Computed values

LAK run on ordered Ba₀.₅Sr₀.₅HgSb [No. 164], P = 6 GPa finished: average DOS within approximately ±0.2 eV of the Fermi level = 0.291 states/eV per atom
PET-OMat-S+D3(BJ) (machine-learned potential) run on LiNbIrAl [F-43m] (remark: without LO-TO splitting) finished: ω_max(Γ) = 458 cm^-1
DFT-PBEsol run on SnRaCl₆ [No. 148] finished: E_form = -1.58 eV per atom
PET-OMAD-S (machine-learned potential) run on α-V₂O₅ [No. 59] finished: average volume per atom = 12.8 A^3/atom; vs expt.: volume 12.80 Å³/atom (292 K, diffraction)
DFT-PBEsol run on CuLi2IrH6 [P-3m1] finished: average volume per atom = 9.4 A^3/atom
DFT-HSE06 run on Sr2CuO2I [R-3m] finished: computed lowest direct bandgap = 4.152 eV
PET-OMat-S (machine-learned potential) run on LaNiRuIn2 [P4/nmm] finished: minimum optical phonon frequency ω_min at the Γ point (imaginary modes negative) = -32.95 cm^-1
r2SCAN+rVV10 run on ZrTi₂Se₂Te₄ [No. 156], +1.6% (0001) biaxial strain, out-of-plane dimension fixed finished: average DOS within approximately ±0.2 eV of the Fermi level = 0.526 states/eV per atom, E_strain = 5.298 meV/atom, average of the two in-plane principal stresses (tension taken as positive) = 1.862 GPa